compound & symmetry & case & method & remark & result & experimental value \\
\hline
Cu2GaScSe4 & I-42m, tetragonal & - & GGA-PBEsol & - & ΔE$_f$ -0.69 eV per atom & - \\
ordered Hf$_{0.75}$Ti$_{0.25}$O$_2$ & C2/m & under biaxial strain of -0.8% in the (001) plane & r²SCAN & without LO-TO splitting & highest phonon wavenumber at q = 0 (without LO–TO splitting) 811 cm-1 & - \\
Ag$_2$CdI$_4$ (silver tetraiodocadmate) & P-42m & - & PET-MAD-S 1.6 (machine-learned potential) & - & elastic constant C$_{44}$ 8.39 GPa; ν (Hill average) 0.360; longitudinal acoustic velocity (polycrystalline average) 2.067 km s⁻¹; S-wave velocity of the polycrystalline material 0.967 km s⁻¹; Debye temperature from elastic wave velocities 96.29 K & - \\
Al$_2$NP & Pmn2$_1$ & under an applied pressure of 6 GPa & PET-MAD-S 1.6 (machine-learned potential) & - & cell volume per atom 14.0 Å³ per atom & - \\
MoPt$_4$ & I4/m & under biaxial strain of +0.5% in the (001) plane & PET-OMat-S (machine-learned potential) & without LO-TO splitting & highest phonon wavenumber at q = 0 (without LO–TO splitting) 164 cm-1 & - \\
AlBi2Ga2InP2 & Amm2, orthorhombic & - & GGA-PBEsol & - & ΔE$_f$ -0.05 eV per atom & - \\
Mn$_2$As (dimanganese arsenide) & P4/nmm & - & LAK & - & magnetization M 2.54 μ_B/atom & - \\
Al$_2$Te$_4$Se & I4/m & - & TASK & - & harmonic average of the effective mass of holes over crystal directions 0.488 m_e & - \\
Ta4Nb3 & R-3m & - & DFT-LDA & - & ΔE$_f$ 0.00 eV per atom & - \\
Ti$_3$Ru & Immm & - & GGA-PBEsol & without LO-TO splitting & highest phonon wavenumber at q = 0 (without LO–TO splitting) 290 cm-1 & - \\
Mg$_2$C$_3$ (dimagnesium tricarbide) & C2/m & - & PET-MAD-S 1.6 (machine-learned potential) & without LO-TO splitting & highest phonon wavenumber at q = 0 (without LO–TO splitting) 1749 cm-1 & - \\
In$_4$GaP$_2$Sb$_3$ & R3m & - & SevenNet-l3i5+D3(BJ) (machine-learned potential) & - & compression modulus 47 GPa & - \\
HfCr$_5$Ga$_2$ & P-4m2 & - & DFT-LDA & - & DOS near E$_F$ (about ±0.2 eV) 0.880 states/eV per atom & - \\
CuSiAsS & R3m & - & AFQMC & - & cohesive energy E$_c$ 3.985 eV per atom & - \\
LaAs$_2$ (lanthanum diarsenide) & P2$_1$/m & - & r²SCAN & - & ΔE$_f$ -1.15 eV per atom & - \\
La$_3$YS$_6$ & P3m1 & - & GGA-PBEsol & - & cell volume per atom 24.8 Å³ per atom & - \\
Cu$_2$GeSeTe$_2$ & Cm & - & r²SCAN & - & cell length a 7.107 angstrom; lattice constant b 12.41 angstrom; lattice parameter c 4.241 angstrom; ρ 5.904 g/cc; nearest-neighbor distance averaged over all atoms 2.474 angstrom; average distance from Se to its 4 nearest neighbors 2.473 angstrom & - \\
rock-salt zinc monoxide & Fm-3m & biaxially strained by +1.5% in the (110) plane, cell otherwise fixed & rigid-ion Morse (force field) & - & energy difference ΔE with respect to the unstrained lattice 5.565 meV atom⁻¹; average of the two in-plane principal stresses (tension taken as positive) 6.308 GPa & - \\
LuZr3N4 & Pm-3m & - & GGA-PBEsol & - & ΔE$_f$ -1.97 eV per atom & - \\
LuH$_2$S$_2$Cl & P2$_1$/m & - & HSE & - & computed band gap E$_g$ 3.45 eV & - \\
Cd$_3$Mg$_3$S$_5$Te & P3m1 & - & r²SCAN & - & average electron effective mass 0.21 m_e & - \\
CuBO2 & I-42d & - & GGA-PBEsol & - & VRH shear modulus G 76.89 GPa; VRH-averaged elastic modulus E 207.2 GPa; elastic constant C$_{11}$ 328.2 GPa; elastic constant C$_{12}$ 181.3 GPa; elastic constant C$_{13}$ 176.3 GPa & - \\
Cu$_4$Hg$_2$SiGeS$_8$ & Pm & - & HSE & - & cell length a 6.314 angstrom; lattice constant b 7.682 angstrom; lattice parameter c 6.558 angstrom; ρ 5.286 g/cc; nearest-neighbor distance averaged over all atoms 2.266 angstrom; lattice parameter β (conventional cell) 90.07 deg & - \\
Na$_2$IrNi & R3m & - & r2SCAN+rVV10 & - & ΔE$_f$ 0.40 eV per atom & - \\
Cs$_2$Pd$_3$Se$_4$ & Fmmm & - & GGA-PBEsol & doubtful & static k value 10.6 & Cs2Pd3Se4 (monoclinic, Cs2Pd3S4 type, C2/m): static permittivity = 8 (approximate value) \\
Ga$_2$SeTe$_2$ & Cc & biaxially strained by -1.5% in the (010) plane, cell otherwise fixed & MACE-MPA-0 (machine-learned potential) & - & energy difference ΔE with respect to the unstrained lattice 2.671 meV atom⁻¹; average of the two in-plane principal stresses (tension taken as positive) -0.963 GPa & - \\
rhombohedral Ba1 Hf2 O6 Sr1 & R3, rhombohedral & +1.5% [0001]/[11-20] shear strain & r²SCAN & - & energy difference ΔE with respect to the unstrained lattice 0.477 meV atom⁻¹; shearing stress (τ) 0.662 GPa & - \\
Li$_2$RhSb & F-43m & - & SevenNet-0 (machine-learned potential) & - & cell volume per atom 15.5 Å³ per atom & - \\
FeSi-type RuGe & - & under biaxial strain of +1.5% in the (111) plane & LAK & - & computed band gap E$_g$ 0.22 eV & unstrained RuGe (B20 cubic, P213): band gap = 0.15 eV (ceramic, electrical resistivity) \\
BaAu & R-3m & - & HSE & - & computed band gap E$_g$ 0.00 eV & - \\
NaLaBi$_2$O$_6$ & R3 & - & r²SCAN & - & ΔE$_f$ -1.84 eV per atom & - \\
BeZnS$_2$ & P-4m2 & +3% [001] uniaxial strain, lateral dimensions fixed & mBEEF & - & energy difference ΔE with respect to the unstrained lattice 4.632 meV atom⁻¹; uniaxial stress σ (positive in tension) 3.040 GPa & - \\